Calculated properties

When Ca₂GaPaO₆ (No. 14) is calculated with G0W0 from r2SCAN, the minimum direct band gap Eg (G0W0 on r2SCAN) is 6.28 eV.
When Be₂PO₃(BO₃) (No. 4) is calculated with G0W0 from r2SCAN, the minimum direct band gap Eg (G0W0 on r2SCAN) is 9.80 eV and the energy difference between the lowest direct and fundamental quasiparticle gaps (G₀W₀, r²SCAN starting point) is 0.04 eV.
We ran G0W0 from r2SCAN on Cs₂MgF₄ (No. 139) and found that its minimum direct band gap Eg (G0W0 on r2SCAN) is 10.54 eV and its energy difference between the lowest direct and fundamental quasiparticle gaps (G₀W₀, r²SCAN starting point) is 0.18 eV.
We ran G0W0 from r2SCAN on Ac₂(AsO₃)(AsO₄) (No. 6) and found that its minimum direct band gap Eg (G0W0 on r2SCAN) is 5.75 eV and its energy difference between the lowest direct and fundamental quasiparticle gaps (G₀W₀, r²SCAN starting point) is 0.20 eV.
When ordered Cd₀.₅Zn₀.₅Se (No. 115) (start: r²SCAN) is calculated with G0W0 from r2SCAN, the minimum direct band gap Eg (G0W0 on r2SCAN) is 2.12 eV and the energy difference between the lowest direct and fundamental quasiparticle gaps (G₀W₀, r²SCAN starting point) is 0.00 eV. Measurements on Cd0.5Zn0.5Se (alloy, F-43m) find a band gap of 2.1 eV (experimental value quoted from Adachi's 2009 compilation).
We ran G0W0 from r2SCAN on Rb₂PtAs₂ (No. 63) (start: r²SCAN) and found that its minimum direct band gap Eg (G0W0 on r2SCAN) is 1.15 eV and its energy difference between the lowest direct and fundamental quasiparticle gaps (G₀W₀, r²SCAN starting point) is 0.02 eV.
When Rb2BeSiO4 (F-43m) is calculated with G0W0 from r2SCAN, the minimum direct band gap Eg (G0W0 on r2SCAN) is 7.92 eV and the energy difference between the lowest direct and fundamental quasiparticle gaps (G₀W₀, r²SCAN starting point) is 0.01 eV.
When 3R-copper aluminum dioxide (start: r²SCAN) is calculated with G0W0 from r2SCAN, the minimum direct band gap Eg (G0W0 on r2SCAN) is 3.23 eV and the energy difference between the lowest direct and fundamental quasiparticle gaps (G₀W₀, r²SCAN starting point) is 0.11 eV.
When Sr₂TeF₂ (No. 139) (start: r²SCAN) is calculated with G0W0 from r2SCAN, the minimum direct band gap Eg (G0W0 on r2SCAN) is 4.56 eV and the energy difference between the lowest direct and fundamental quasiparticle gaps (G₀W₀, r²SCAN starting point) is 0.35 eV.
When scheelite-type CsTcO4 (I41/a) (start: r²SCAN) is calculated with G0W0 from r2SCAN, the minimum direct band gap Eg (G0W0 on r2SCAN) is 6.86 eV and the energy difference between the lowest direct and fundamental quasiparticle gaps (G₀W₀, r²SCAN starting point) is 0.05 eV.
When AlOCl (Pmmn) is calculated with G0W0 from r2SCAN, the minimum direct band gap Eg (G0W0 on r2SCAN) is 9.29 eV and the energy difference between the lowest direct and fundamental quasiparticle gaps (G₀W₀, r²SCAN starting point) is 0.13 eV.
We ran G0W0 from r2SCAN on Sr2GaNbO6 (I4/m) and found that its minimum direct band gap Eg (G0W0 on r2SCAN) is 5.46 eV and its energy difference between the lowest direct and fundamental quasiparticle gaps (G₀W₀, r²SCAN starting point) is 0.00 eV. When Sr2GaNbO6 (I4/m) is measured, the band gap is 3.8 eV (powder, diffuse reflectance).
When lead metagermanate (No. 148) (start: r²SCAN) is calculated with G0W0 from r2SCAN, the minimum direct band gap Eg (G0W0 on r2SCAN) is 5.01 eV and the energy difference between the lowest direct and fundamental quasiparticle gaps (G₀W₀, r²SCAN starting point) is 0.28 eV.
When Ac2IF5 (P-3m1) is calculated with G0W0 from r2SCAN, the minimum direct band gap Eg (G0W0 on r2SCAN) is 6.78 eV and the energy difference between the lowest direct and fundamental quasiparticle gaps (G₀W₀, r²SCAN starting point) is 0.00 eV.
We ran G0W0 from r2SCAN on Sc₂(HPO₃)₃ (No. 176) and found that its minimum direct band gap Eg (G0W0 on r2SCAN) is 8.69 eV and its energy difference between the lowest direct and fundamental quasiparticle gaps (G₀W₀, r²SCAN starting point) is 0.03 eV.
We ran G0W0 from r2SCAN on Tl₃AsS₃ (No. 160) (start: r²SCAN) and found that its minimum direct band gap Eg (G0W0 on r2SCAN) is 1.82 eV and its energy difference between the lowest direct and fundamental quasiparticle gaps (G₀W₀, r²SCAN starting point) is 0.00 eV.
We ran G0W0 from r2SCAN on perovskite caesium calcium hydride (start: r²SCAN) and found that its minimum direct band gap Eg (G0W0 on r2SCAN) is 5.90 eV and its energy difference between the lowest direct and fundamental quasiparticle gaps (G₀W₀, r²SCAN starting point) is 0.00 eV.
When Tl3VSe4 (I-43m) (start: r²SCAN) is calculated with G0W0 from r2SCAN, the minimum direct band gap Eg (G0W0 on r2SCAN) is 2.46 eV and the energy difference between the lowest direct and fundamental quasiparticle gaps (G₀W₀, r²SCAN starting point) is 0.00 eV.
When NiPdO4 (P2/c) (start: r²SCAN) is calculated with G0W0 from r2SCAN, the minimum direct band gap Eg (G0W0 on r2SCAN) is 1.86 eV and the energy difference between the lowest direct and fundamental quasiparticle gaps (G₀W₀, r²SCAN starting point) is 0.11 eV.
When zircon-type scandium(III) phosphate is calculated with G0W0 from r2SCAN, the minimum direct band gap Eg (G0W0 on r2SCAN) is 8.29 eV and the energy difference between the lowest direct and fundamental quasiparticle gaps (G₀W₀, r²SCAN starting point) is 0.27 eV.
When cubic barium metastannate (start: r²SCAN) is calculated with G0W0 from r2SCAN, the minimum direct band gap Eg (G0W0 on r2SCAN) is 3.43 eV and the energy difference between the lowest direct and fundamental quasiparticle gaps (G₀W₀, r²SCAN starting point) is 0.46 eV. As measured, it has a smallest direct gap of 3.5 eV (cubic perovskite, approximate).
When ordered Ga₀.₅Al₁.₅O₃ (No. 146) is calculated with G0W0 from r2SCAN, the minimum direct band gap Eg (G0W0 on r2SCAN) is 8.26 eV and the energy difference between the lowest direct and fundamental quasiparticle gaps (G₀W₀, r²SCAN starting point) is 0.08 eV. When Ga0.5Al1.5O3 (alloy, R-3c) is measured, the band gap is 7.88 eV (film, XPS energy-loss onset).
We ran G0W0 from r2SCAN on BaSiO3 (R-3m) and found that its minimum direct band gap Eg (G0W0 on r2SCAN) is 6.65 eV and its energy difference between the lowest direct and fundamental quasiparticle gaps (G₀W₀, r²SCAN starting point) is 0.28 eV.
We ran G0W0 from r2SCAN on B₂AsP (No. 122) (start: r²SCAN) and found that its minimum direct band gap Eg (G0W0 on r2SCAN) is 2.22 eV and its energy difference between the lowest direct and fundamental quasiparticle gaps (G₀W₀, r²SCAN starting point) is 0.19 eV.